First-principles data

With PBEsol, we obtain for tetrarooseveltite (BiAsO4) a volume of 12.6 Å³/atom. Experimentally, it has a volume of 12.58 Å³/atom (diffraction).
With CHGNet 0.3.0 (machine-learned potential), we obtain for Cu2In [C2/c] a lowest Γ-point phonon frequency excluding acoustic modes (imaginary reported as negative) of 31.68 cm^-1.
With HSEsol, we obtain for MgYZn2Hg [I-4m2] a computed electronic band gap of 0.00 eV.
Calculations on ScInN2 [Cmmm] with PBEsol yield a formation energy of -0.92 eV per atom.
With PBEsol, we obtain for Ba2AlNbO6 [Fm-3m] a formation energy of -3.06 eV per atom.
With r²SCAN, we obtain for bct In (+2% uniaxial strain along [001]) a ρph(300 K) in the ab plane of 9.688 μΩ·cm, a phonon-limited electrical resistivity ρc at 300 K of 9.906 μΩ·cm, a λ of 1.113 and a mean free path of electrons at 300 K of 7.968 nm. Measurements on unstrained In (I4/mmm) find a resistivity of 8.33 μΩ cm (in the basal plane, 298 K), a resistivity of 7.94 μΩ cm (along c, 298 K) and an electron–phonon coupling constant of 0.81.
With EAM (force field), we obtain for TaPd6Al [P4/mmm] an incompressibility of 150 GPa.
Calculations on Na4Hg4Te3Se [Cm] with r²SCAN yield a mean high-frequency relative permittivity of 6.626 and an orientationally averaged refractive index in the long-wavelength limit of 2.574.
With HSE06, we obtain for Ca4Ga2Al [R-3m] a lowest Γ-point phonon frequency excluding acoustic modes (imaginary reported as negative) of 88.48 cm^-1.
With LDA, we obtain for Nb3Ir [Pm-3n] an electronic density of states near the Fermi level (within about 0.2 eV) of 0.702 states/eV per atom.
With PBEsol, we obtain for BaHfN2 [P4/nmm] a volume of 17.5 Å³/atom.
Calculations on In2Al3P5 [I-4m2] (at 1 GPa) with PBEsol yield a volume of 22.0 Å³/atom.
Calculations on SrGaN [P4/nmm] (-3% uniaxial strain along [100], other dimensions held) with HSE06 (remark: without LO-TO splitting) yield a highest-frequency Γ mode without LO–TO splitting of 721 cm^-1.
With SevenNet-l3i5 (machine-learned potential), we obtain for CdPbC4N4S4 [C2] a volume of 22.8 Å³/atom.
With AM05, we obtain for Sr2Ru4Ge2AsP [Amm2] (-2% biaxial strain in the (100) plane) an electronic density of states near the Fermi level (within about 0.2 eV) of 0.445 states/eV per atom, an E(ε) − E(0) of 10.32 meV atom⁻¹ and a mean in-plane stress σ∥ (positive = tensile) of -4.672 GPa.
Calculations on C54 TiSi2 [Fddd] (+1.2% uniaxial strain along [100]) with PBEsol yield a volume of 13.9 Å³/atom. Measurements on unstrained TiSi2 (Fddd) find a volume of 14.14 Å³/atom (diffraction).
With vdW-DF3-opt2, we obtain for Ti4C [I41/amd] an electronic density of states near the Fermi level (within about 0.2 eV) of 1.158 states/eV per atom.
Calculations on Tl3In2Cl2Br3 [Cm] (+1.2% biaxial strain in the (001) plane) with HSE06 yield a maximum distance from In to its first-shell neighbors of 3.378 Å and a strain component in the direction normal to (001) of -1.278 %.
With SevenNet-l3i5+D3(BJ) (machine-learned potential), we obtain for Na3LiTe2 [P-4m2] an arithmetic mean of the Voigt and Reuss shear moduli of 8.88 GPa, a VRH-averaged elastic modulus E of 22.95 GPa, an elastic stiffness constant C11 of 30.38 GPa, an elastic stiffness constant C12 of 13.03 GPa, an elastic stiffness constant C13 of 12.31 GPa and an elastic stiffness constant C33 of 30.17 GPa.
Calculations on In2Ti2O7 [C2/m] (-2% biaxial strain in the (001) plane) with PBEsol yield an E(ε) − E(0) of 7.230 meV atom⁻¹ and a mean in-plane stress σ∥ (positive = tensile) of -4.299 GPa.
Calculations on BeZnSi2P4 [I-4] with TASK yield a directionally averaged hole effective mass (harmonic mean) of 0.312 mₑ.
With r²SCAN+rVV10, we obtain for VFe4AlSi2 [R-3m] a volume of 10.6 Å³/atom.
Calculations on Sc3FeO [Pm-3m] (-1.5% biaxial strain in the (111) plane) with PBEsol+DMFT yield a largest paramagnetic-state d-shell local moment at long times of 1.748 μB, a largest instantaneous d-shell moment m_inst of 2.350 μB and a m*/m_band of 3.122.
Calculations on GaSiCN [P3m1] with PET-OMAD-S (machine-learned potential) yield a volume of 10.8 Å³/atom.
Calculations on ZrV3C4 [Pmmm] with HSE06 yield a computed electronic band gap of 0.00 eV.
Calculations on Cs2SbOF5 [I4mm] with HSE06 yield a computed lowest direct bandgap of 5.056 eV.
Calculations on Ca2Ag3 [Immm] (on the lattice of Ca2Pd3) with PBEsol yield an electronic density of states near the Fermi level (within about 0.2 eV) of 0.524 states/eV per atom, an orientationally averaged unscreened plasma frequency of 4.620 eV and a bulk resistivity × MFP, directional mean of 14.06 10⁻¹⁶ Ω m².
With HISS, we obtain for LaYS2 [P4/mmm] (remark: without LO-TO splitting) a highest-frequency Γ mode without LO–TO splitting of 309 cm^-1.
Calculations on Cs2SnI3Br [I4mm] with SevenNet-0 (machine-learned potential) yield a formation energy of -1.31 eV per atom.
With MS-B86bl, we obtain for WAs2 [C2/m] (-0.5% biaxial strain in the (001) plane) a volume of 16.7 Å³/atom.
Calculations on LiBS2 [I-42d] with LDA yield a volume of 14.0 Å³/atom.
With WC, we obtain for SnGe [Pmma] (at 2 GPa) a volume of 28.3 Å³/atom.